Formula  Symmetry  Case  measured  Functional  Remark  V/N [Å3/atom]
CuTa2O6  Cmmm  -  -  PET-OMat-S (machine-learned potential)  -  12
LaCo2P  Cmmm  spins alternating (100) planes  -  PBEsol  -  16
UFeAs2  P4/nmm  +1% uniaxial strain along [100]  -  PBEsol  -  17
C8H12Cl4N4O2V2  P-1  at 2 GPa  C8H12Cl4N4O2V2 (P-1) at ambient pressure: volume 13.76 Å³/atom (120 K, diffraction)  HSE06+D3  -  12
CH4N2Se  Pmc21  -  -  LDA  -  11
Si2GeSn  No. 10  under biaxial strain of +1% in the (010) plane  -  GFN1-xTB (tight binding)  -  25
La3LuNi4Sn2  No. 38  -  -  PBEsol  -  21
Mg2Cd2ZnTe5  No. 44  -  -  PBEsol  -  33
NbNi  No. 51  -  -  PET-OMat-S (machine-learned potential)  -  14
Co2PtPd  No. 47  -  -  SOGGA  -  13
PtNi6Au  No. 123  -  -  SevenNet-0 (machine-learned potential)  -  12
Ta10FeCo  I4/mmm  -  -  r2SCAN  -  17
RuTeSe  P2/m  -  -  r2SCAN  -  21
Cd3In  No. 221  under biaxial strain of +1.6% in the (001) plane  -  WC  -  22
MoMn3Te4  No. 215  -  -  r2SCAN  doubtful  29
TiVO3  No. 161  -  -  CHGNet 0.3.0 (machine-learned potential)  not the ground state  11
Pb3O4 (red lead)  No. 55  under uniaxial strain of -0.5% in the [100] direction  unstrained Pb3O4 (P42/mbc): volume 18.20 Å³/atom (293 K, diffraction)  r2SCAN  -  17
CF-type monocalcium aluminate  -  under 4 GPa  CaAl2O4 (P21/c) at ambient pressure: volume 12.73 Å³/atom (diffraction)  PBEsol  -  9
BaSr2Ca3  No. 123  under biaxial strain of +1% in the (100) plane  -  r2SCAN+D3(BJ)  -  50
NbNi6Ge6  P6/mmm  -  -  PBEsol  -  13
CaO4  No. 15  -  -  r2SCAN  -  11
TaNbWMo  No. 129  -  -  PET-MAD-S 1.6 (machine-learned potential)  -  17
CuInSn  R-3m  -  -  PBEsol  -  21
Ag7Ga  No. 69  -  -  PET-OMAD-S (machine-learned potential)  -  16